Simulation summary

[DFT-r2SCAN] Cr5Se5S2Cl (Cm): theoretical band gap = 0.0 eV
[DFT-HSE06] LiBO2 (lithium metaborate) (C222): theoretical band gap = 9.1 eV [lab value: LiBO2 (P21/c): optical gap = 7.56 eV (vacuum-UV transmission cutoff)]
[DFT-r2SCAN] intermetallic SrPtCd (Pnma): E_f = -0.8 eV/atom
[DFT-HSE06] magnesium hafnium fluoride MgHfF6 (Fm-3m): net spin moment = 0.0 μ_B/atom